Crystal & Symmetry & System & Theory & Remark & Result & measured \\
\hline
C$_{10}$H$_{12}$P$_{2}$ & P$\bar{1}$ & - & r2SCAN+D3(BJ) & without LO-TO splitting & top zone-centre optical mode 3182 1/cm & - \\
VNbO5 & P4/nmm & +0.75% uniaxial strain along [100] & r2SCAN+D3(BJ) & - & direction-averaged hole mass m$_{h}$ (harmonic mean) 2.248 m0; energy relative to the unstrained structure 0.313 meV per atom; uniaxial tensile stress (negative in compression) 1.002 GPa & - \\
CsRbCdFeH$_{6}$ & P3m1 & - & r²SCAN & - & average volume per atom 16.3 Å3/atom & - \\
Co$_{6}$SiGe$_{3}$ & Cm & - & r²SCAN & - & shortest Si–X distance (X in the first shell) 2.256 Å; maximum first-shell bond length around silicon 2.448 Å & - \\
barium calcium selenide BaCa$_{3}$Se$_{4}$ & Cmmm & - & r²SCAN & - & transverse wave speed c$_{T}$ in a polycrystalline solid 2.729 km/s; Debye temperature derived from elastic moduli 293.5 K & - \\
CoAuCuBi3 & P-3m1 & at 1.5 GPa & r²SCAN & - & average volume per atom 21.5 Å3/atom & - \\
WC-type RuB & - & at 6 GPa & rSCAN & - & density of states N(E) averaged over approximately E$_{F}$ ± 0.2 eV 0.261 states/eV per atom; average Fermi velocity 7.029 10⁵ m/s & - \\
Bi$_{2}$Sb$_{2}$STe$_{5}$ & P2/m & +1% biaxial strain in the (001) plane & HSE06+D3 & - & unit-cell parameter a 7.432 Å; b-axis lattice constant 4.296 Å; length of lattice vector c 10.40 Å; crystal density 6.861 g/cm3; mean nearest-neighbour distance 3.004 Å; shortest Bi–X distance (X in the first shell) 3.035 Å & - \\
platinum silicide Pt$_{2}$Si$_{3}$ & P6$_{3}$/mmc & - & r²SCAN & - & unit-cell parameter a 3.910 Å; length of lattice vector c 12.02 Å; crystal density 9.905 g/cm3; mean nearest-neighbour distance 2.463 Å & Pt2Si3 (P63/mmc): a = 3.841, c = 11.924 Å (film, X-ray diffraction) \\
OsS$_{2}$Br$_{12}$ & C2/m & at 1.5 GPa & rVV10 & - & net magnetization 0.13 μ_B/atom & - \\
Cu$_{2}$InGa$_{4}$ intermetallic & C2/m & -3% biaxial strain in the (100) plane & SOGGA & - & density of states N(E) averaged over approximately E$_{F}$ ± 0.2 eV 0.322 states/eV per atom; average in-plane stress (tensile positive) -3.672 GPa & - \\
orthorhombic URe$_{2}$ & - & +2% biaxial strain in the (001) plane & TASK & - & density of states N(E) averaged over approximately E$_{F}$ ± 0.4 eV 1.419 states/eV per atom & - \\